Computed values

[DFT (r2SCAN)] SrLa2Pd9 (R-3m), at 12 GPa: density of states within about 0.4 eV of the Fermi energy = 0.479 states/eV per atom
[SOGGA] tetragonal ZnV2O4, (001) in-plane biaxial strain of +3%, no out-of-plane cell relaxation: density of states within about 0.4 eV of the Fermi energy = 0.703 states/eV per atom, highest spin moment of any atom = 1.587 μ_B [experimental value: unstrained ZnV2O4 (I41/amd): ordered moment = 0.65 μB (for V, 1.8 K, neutron powder diffraction)]
[DFT (r2SCAN)] trigonal CaPb2Nb3O9 (P-3m1, No. 164): density of states within about 0.4 eV of the Fermi energy = 0.343 states/eV per atom
[DFT (r2SCAN)] orthorhombic ZrRuSi (Pnma, No. 62), ε_[001] = -1.2%, uniaxial: density of states within about 0.4 eV of the Fermi energy = 0.425 states/eV per atom, E_strained − E_unstrained = 0.882 meV per atom, uniaxial tensile stress (negative in compression) = -1.498 GPa
[DFT (PBEsol)] Sc6Mn3AlGa2C3 (C2/m), -1.6% uniaxial strain along [100]: density of states within about 0.4 eV of the Fermi energy = 0.445 states/eV per atom, E_strained − E_unstrained = 2.425 meV per atom, uniaxial tensile stress (negative in compression) = -3.256 GPa
[WC] monoclinic Ti6C3N2 (C2/m, No. 12): density of states within about 0.4 eV of the Fermi energy = 0.359 states/eV per atom
[optPBE-vdW] BaCrF6 (Fm-3m), spins up-up-down: density of states within about 0.4 eV of the Fermi energy = 0.524 states/eV per atom, near-EF spin polarization = 33.21 %, highest spin moment of any atom = 1.908 μ_B
[DFT (LDA)] tetragonal MnPd5As (P4/mmm, No. 123), 120-degree spiral spin configuration: density of states within about 0.4 eV of the Fermi energy = 0.439 states/eV per atom, highest spin moment of any atom = 3.994 μ_B
[hybrid DFT (HSE06)] rhombohedral Au4Ag3In3Sn2 (R3m, No. 160): density of states within about 0.4 eV of the Fermi energy = 0.300 states/eV per atom
[hybrid DFT (HSE06)] hexagonal Al2SbAs (P-6m2, No. 187): density of states within about 0.4 eV of the Fermi energy = 0.258 states/eV per atom
[DFT (r2SCAN)] trigonal In5AlN3As3 (P3m1, No. 156), +4.5% shear deformation between [0001] and [11-20]: density of states within about 0.4 eV of the Fermi energy = 0.078 states/eV per atom, E_strained − E_unstrained = 3.588 meV per atom, shearing stress (τ) = 1.236 GPa
[vdW-DF2] orthorhombic Cu2CdGeS2Te2 (Ama2, No. 40): density of states within about 0.4 eV of the Fermi energy = 0.157 states/eV per atom
[DFT (r2SCAN)] tetragonal Hf2MnCdC (P4/mmm, No. 123) (remark: doubtful: a missing or small moment may come from starting with too little spin, or none): density of states within about 0.4 eV of the Fermi energy = 0.484 states/eV per atom
[hybrid DFT (HSE06)] monoclinic Mn16SnGe (C2/m, No. 12): density of states within about 0.4 eV of the Fermi energy = 0.517 states/eV per atom
[DFT (LDA)] orthorhombic Ag2CuAsSe4 (Fmm2, No. 42): density of states within about 0.4 eV of the Fermi energy = 0.467 states/eV per atom
[mBEEF] cubic Sc4NiPt3Cu4Sn4 (P-43m, No. 215): density of states within about 0.4 eV of the Fermi energy = 0.342 states/eV per atom
[DFT (r2SCAN)] orthorhombic HfNiPb (Pnma, No. 62): density of states within about 0.4 eV of the Fermi energy = 0.520 states/eV per atom
[BEEF-vdW] Hf3InN2 (P63/mmc), at 16 GPa: density of states within about 0.4 eV of the Fermi energy = 0.408 states/eV per atom
[DFT (PBEsol)] AuCu3-type UPb3 (Pm-3m): density of states within about 0.4 eV of the Fermi energy = 1.984 states/eV per atom, Hill-averaged shear modulus GH = 25.61 GPa, Young's modulus (Voigt–Reuss–Hill average) = 68.08 GPa, highest spin moment of any atom = 2.410 μ_B, Poisson's ratio (Hill) = 0.329, polycrystalline longitudinal elastic wave velocity vl = 2.737 km s⁻¹ [experimental value: ordered moment = 1.7 μB (AuCu3 type, for U, neutron diffraction or Mössbauer)]
[optB86b-vdW] orthorhombic Ni3PtAg5 (Imm2, No. 44), FM spin arrangement: density of states within about 0.4 eV of the Fermi energy = 0.996 states/eV per atom, near-EF spin polarization = -27.89 %, highest spin moment of any atom = 0.345 μ_B
[r2SCAN+rVV10] MnFe11Ir4 (Pm-3m), +1.6% biaxial strain in the (001) plane: density of states within about 0.4 eV of the Fermi energy = 0.581 states/eV per atom, near-EF spin polarization = -40.22 %, highest spin moment of any atom = 3.568 μ_B
[DFT (r2SCAN)] rhombohedral Nb7Ni (R-3m, No. 166): density of states within about 0.4 eV of the Fermi energy = 0.944 states/eV per atom
[HSEsol] Hf2RuAl3 (P63/mmc), +1.2% uniaxial strain along [11-20]: density of states within about 0.4 eV of the Fermi energy = 0.531 states/eV per atom, E_strained − E_unstrained = 1.355 meV per atom, uniaxial tensile stress (negative in compression) = 2.353 GPa
[r2SCAN+rVV10] tetragonal Nb2MnPd9 (P4/mmm, No. 123): density of states within about 0.4 eV of the Fermi energy = 0.533 states/eV per atom, near-EF spin polarization = 12.18 %, highest spin moment of any atom = 4.408 μ_B